Calculated properties

## AgAuSn2 (P4/mmm)
r²SCAN+rVV10+SOC results
volume: 21.2 Å³/atom

## GeSi5N8 (F-43m), +1.6% uniaxial strain along [111]
HSE06 results
volume: 8.5 Å³/atom

## AlB2N3 (I-4m2), +1.5% biaxial strain in the (110) plane
LAK results
volume: 7.5 Å³/atom

## Ge6SSe3Te2 (Pmm2)
SOGGA results
volume: 22.3 Å³/atom

## LaTi<sub>2</sub>Zn (P4mm)
PBEsol results
volume: 19.9 Å³/atom

## TiMoRu<sub>2</sub> (Cmcm)
HISS results
volume: 14.2 Å³/atom

## MnCo<sub>2</sub>CuN (P4/mmm)
r2SCAN results
volume: 10.8 Å³/atom

## La<sub>2</sub>Ag<sub>2</sub>O<sub>5</sub> (C2/m), -1.5% biaxial strain parallel to (100)
SevenNet-l3i5 (machine-learned potential) results
volume: 15.4 Å³/atom

## MnOsSi<sub>4</sub> (P4/mmm)
r2SCAN results
volume: 13.7 Å³/atom

## AcAgOS (P4/nmm)
TM results
volume: 19.4 Å³/atom

## LuZrTi2P2 (I4mm), -0.75% biaxial strain in the (001) plane
r2SCAN results
volume: 16.9 Å³/atom

## Y<sub>2</sub>AlC (R-3m)
HSE06 results
volume: 22.0 Å³/atom

## Rh<sub>2</sub>InSn (P4/mmm)
BEEF-vdW results
volume: 17.5 Å³/atom

## Y<sub>3</sub>Sb<sub>2</sub>S (P-3m1)
HSE06 results
volume: 26.6 Å³/atom

## rhombohedral BaTiO<sub>3</sub>, external pressure of 5 GPa
r2SCAN results
volume: 12.5 Å³/atom
experimental value: BaTiO3 (R3m) at ambient pressure: volume 12.83 Å³/atom (diffraction)

## HfSHBr (R3m)
MACE-MPA-0+D3(BJ) (machine-learned potential) results
volume: 18.0 Å³/atom

## Y2Ni2Cu (Immm)
r2SCAN results
volume: 17.8 Å³/atom

## HfCu<sub>2</sub>Zn (P4/mmm)
PBEsol results
volume: 14.7 Å³/atom

## SnSi3 (P-3m1), at 6 GPa
r2SCAN results
volume: 21.9 Å³/atom

## Rb2KCl3 (P-3m1)
r2SCAN results
volume: 34.4 Å³/atom

## VWCN (Pmn2<sub>1</sub>)
PET-OMAD-S (machine-learned potential) results
volume: 9.4 Å³/atom

## BaCa<sub>2</sub>P<sub>2</sub> (P-3m1), -1.5% axial strain in the [11-20] direction
rev-vdW-DF2 results
volume: 30.7 Å³/atom

## ZrTeHBr (R3m)
rev-vdW-DF2 results
volume: 21.0 Å³/atom

## SnGeO<sub>4</sub> (Cmmm)
rSCAN results
volume: 10.7 Å³/atom